DFT results

Task: estimate the HLE17 result for Ag7AsS6 (P213) (on the r2SCAN structure).
Answer: computed direct band gap 0.91 eV

Q: What does HSE06 give for tetragonal CsAuCl₃ perovskite (lattice parameters and atomic positions from r2SCAN+rVV10)?
A: The computed direct band gap is 1.03 eV.

Q: What does QSGW with the vertex give for K₂Au₂SnS₄ (P-1) (lattice parameters and atomic positions from r2SCAN+rVV10)?
A: The computed direct band gap is 3.75 eV.

Task: estimate the HLE17 result for K3Nb2AsSe11 (Cc) (on the r2SCAN+rVV10 structure).
Answer: computed direct band gap 1.47 eV

Q: What does r²SCANh give for Y3Fe5O12 (Ia-3d)?
A: The computed direct band gap is 2.88 eV.
When Y3Fe5O12 (Ia-3d) is measured, the band gap is 3.0 eV.

Q: What does revPBE give for (NH₄)₆Sb₄(SO₄)₃F₁₂ (P3) (remark: it relaxed far from the starting structure)?
A: The computed direct band gap is 3.40 eV.

Task: estimate the optB88-vdW result for TbVO4 (I41/amd) (remark: 4f levels left out).
Answer: computed direct band gap 2.88 eV

Q: What does evGW0 give for hexagonal YAlO₃ (at the r2SCAN geometry)?
A: The computed direct band gap is 6.84 eV.

Task: estimate the B3LYP result for Pb3O4 (P42/mbc) (on the r2SCAN structure).
Answer: computed direct band gap 2.56 eV

Task: estimate the r²SCAN0 result for ZrO₂ (P4₂/nmc).
Answer: computed direct band gap 7.02 eV
In the lab, ZrO2 (tetragonal, P42/nmc) shows a smallest direct gap of 5.87 eV (film, nanostructure, 5 nm layers in Al2O3 nanolaminate, Al2O3 absorption subtracted, optical transmission and reflection).

Task: estimate the optB88-vdW result for wurtzite CdS (P6₃mc).
Answer: computed direct band gap 1.00 eV
In the lab, it shows a band gap of 2.42 eV (bulk).

Task: estimate the PBE0 result for Ag₇PbP₃S₁₂ (P2₁/c) (at the r2SCAN geometry) (remark: it relaxed far from the starting structure).
Answer: computed direct band gap 3.34 eV

Task: estimate the HSE06 result for K2PdSe10 (Pbam).
Answer: computed direct band gap 1.84 eV

Q: What does HSE06 give for rock-salt SmTe (Fm-3m) (4f in valence, r2SCAN+U-relaxed structure)?
A: The computed direct band gap is 1.09 eV.
Experiment gives it a band gap of 0.63 eV.

Task: estimate the PBE0 result for Li₂EuGeS₄ (I-42m).
Answer: computed direct band gap 2.99 eV

Q: What does HISS give for Ba₂BiInSe₅ (Cmc2₁) (lattice parameters and atomic positions from r2SCAN+rVV10)?
A: The computed direct band gap is 2.41 eV.

Q: What does HSE06 give for Ruddlesden–Popper Sr₃Ti₂O₇ (I4/mmm) (at the r2SCAN geometry)?
A: The computed direct band gap is 3.73 eV.

Task: estimate the PBE0 result for CdTe.
Answer: computed direct band gap 2.09 eV
As measured, it has a band gap of 1.4 eV (p-type electrode).

Q: What does r²SCAN0 give for T′-phase Nd₂CuO₄ (remark: 4f levels left out)?
A: The computed direct band gap is 4.25 eV.

Task: estimate the LC-ωPBE result for CsAg₅Te₃ (P4₂/mnm) (lattice parameters and atomic positions from r2SCAN+rVV10).
Answer: computed direct band gap 4.47 eV

Q: What does r²SCAN+D4 give for orpiment (As2S3) (P21/c)?
A: The computed direct band gap is 2.42 eV.
As measured, As2S3 (phase not stated) has a smallest direct gap of 2.8 eV (single crystal, absorption).

Q: What does QSGW with the vertex give for Mg₂Si (Fm-3m) (at the r2SCAN geometry)?
A: The computed direct band gap is 2.47 eV.
When it is measured, the smallest direct gap is 2.17 eV (roughly, at 77 K, by reflectivity).

Task: estimate the HSE06 result for monoclinic Sm₂O₃ (at the r2SCAN geometry) (remark: 4f levels left out).
Answer: computed direct band gap 5.41 eV
In the lab, Sm2O3 (B-form, C2/m) shows an optical gap of 5.04 eV (film, 298 K, UV absorption edge).

Task: estimate the r²SCAN0 result for chalcopyrite CuGaTe₂ (lattice parameters and atomic positions from r2SCAN+rVV10).
Answer: computed direct band gap 2.24 eV
In the lab, CuGaTe2 (I-42d) shows a band gap of 1.24 eV (at about 300 K).